MgGeSbAs in P-4, 2 + 2 superlattice / HSE06 / electron effective mass 0.10 electron masses
LaCuAuGe2 in I-4m2 / BLYP / theoretical band gap 0.00 eV
PdPtSi in P4/nmm, 1 + 1 superlattice / PET-OMat-S (machine-learned potential) / volume 15.7 Å³ per atom
BaSrCu6Si2 in P-4m2, 1 + 1 superlattice / HSE06 / theoretical band gap 0.00 eV
ordered Sc0.25Ga0.25In0.25Al0.25N in Pm, 1 + 1 superlattice / LDA (remark: doubtful: the cells may differ in a second way, such as a distortion that only some of them made, so their differences needn't come from the stated change) / theoretical band gap 1.79 eV
Au3InBiSb in Cmmm, 1 + 1 superlattice / SevenNet-0 (machine-learned potential) / formation energy -0.04 eV per atom
Pd2AlCu in P4/mmm, 1 + 1 superlattice / r2SCAN / density 9.273 g/cm³ / mean distance to the nearest neighbour 2.628 Å / lattice constant a 3.972 Å / lattice constant c 3.443 Å / mean distance from Cu to its 8 nearest neighbours 2.628 Å / mean distance from Al to its 8 nearest neighbours 2.628 Å
ordered ScHf0.5Zr0.5N2 in P4/mmm, 1 + 1 superlattice / r2SCAN+rVV10 / density of states within about 0.4 eV of the Fermi level 0.212 states/eV per atom
ordered In0.75Ga0.25Te0.25Se0.25S0.5 in Pm, 3 + 3 superlattice / PBEsol / volume 25.1 Å³ per atom
CaCdSi2O6 in P4/mmm, 2 + 2 superlattice / MACE-MPA-0 (machine-learned potential) / volume 9.4 Å³ per atom
HfTiRhAu3 in P4mm, 2 + 2 superlattice / PET-OMat-S (machine-learned potential) / formation energy -0.60 eV per atom
orthorhombic PtSi / r2SCAN / formation energy -0.69 eV per atom; vs lab value: formation enthalpy -120 kJ/mol (298.15 K)
Ca3Zn in P4/mmm / r2SCAN / density 2.303 g/cm³ / mean distance to the nearest neighbour 3.335 Å / lattice constant a 3.776 Å / lattice constant c 9.388 Å / mean distance from Ca to its 12 nearest neighbours 3.709 Å; vs lab value: Ca3Zn (Re3B type, Cmcm): density 2.2 g/cm³ (X-ray density, X-ray diffraction)
TaAl2 in Pnma / optB86b-vdW / density of states within about 0.4 eV of the Fermi level 0.397 states/eV per atom
LaYTa2O8 in Cm, 1 + 1 superlattice / SCAN+rVV10 (remark: doubtful: it includes the strain energy of another functional's geometry) / formation energy -3.57 eV per atom
Ta2Co in I4/mcm / r2SCAN+rVV10 / theoretical band gap 0.00 eV; vs lab value: band gap 0 eV (C16, a metal, no gap)
Cd2SeS in P3m1, 2 + 2 superlattice / PBEsol / bulk modulus 56 GPa
ZrMnCoPb in F-43m / PBEsol (remark: not the ground state; doubtful: the cells may be in different spin or electronic states, so their differences needn't come from the stated change) / volume 16.3 Å³ per atom
Co2CuPtNi2Si6 in Pc, 2 + 2 superlattice / PET-OMat-S (machine-learned potential) / bulk modulus 159 GPa
PbZnSeTe, freestanding sheet, two layers, turned 180°, Se over a hollow / HSE06+D3 / theoretical smallest direct gap 1.739 eV / binding energy of the two layers 0.203 J/m²
AlAg in P-3m1, 2 + 2 superlattice / LDA / density of states within about 0.4 eV of the Fermi level 0.282 states/eV per atom / shear modulus (Hill average) 26.97 GPa / Young's modulus (Hill average) 74.67 GPa / Poisson's ratio (Hill average) 0.384 / longitudinal speed of sound in a polycrystal 4.517 km/s / transverse speed of sound in a polycrystal 1.958 km/s
ordered Fe2CoSi0.5Ge0.5 in P-4m2, 1 + 1 superlattice / r2SCAN (remark: doubtful: two programs disagree under PBEsol) / reflectance at 589 nm 60.92 % / extinction coefficient at 589 nm 3.902 / extinction coefficient at 193 nm 1.862
Ta2NiIrP2 in P2_1/m, 4 + 4 superlattice / PBEsol / formation energy -0.77 eV per atom
ordered Sn0.5Ge0.5S0.25Se0.75 in Pm, 2 + 2 superlattice / r2SCAN+rVV10 / hole mass (harmonic mean over directions) 0.570 m_e
Ti2PdIrSiGe in Pm, 1 + 1 superlattice / HSE06 / volume 14.8 Å³ per atom
HfNbSeSTe2 in P3m1, 2 + 2 superlattice / rVV10 / formation energy -0.85 eV per atom
BaSrFeRuO6 in F-43m, 1 + 1 superlattice / LDA (remark: not the ground state) / magnetic moment 0.60 μB per atom
FeCl2, freestanding sheet, two layers, parallel, Cl over Cl / HSEsol (remark: doubtful: the run may have ended in a false, metastable or unconverged electronic or spin state) / theoretical band gap 0.00 eV
InNbO4 in P2_12_12 / HSE06 / theoretical band gap 3.82 eV
SnGeSe4 in I-4, 3 + 3 superlattice / GW (G0W0@r2SCAN) / theoretical band gap 2.63 eV
TiMnCo4Sn2 in P4/nmm, 2 + 2 superlattice / r2SCAN / density of states within about 0.4 eV of the Fermi level 0.383 states/eV per atom / spin polarisation near the Fermi level 33.93 % / shear modulus (Hill average) 91.98 GPa / Young's modulus (Hill average) 234.1 GPa / largest spin moment on one atom 3.571 μB / Poisson's ratio (Hill average) 0.273
K2InGaS4 in C2, 1 + 1 superlattice / r2SCAN / electron effective mass 0.39 electron masses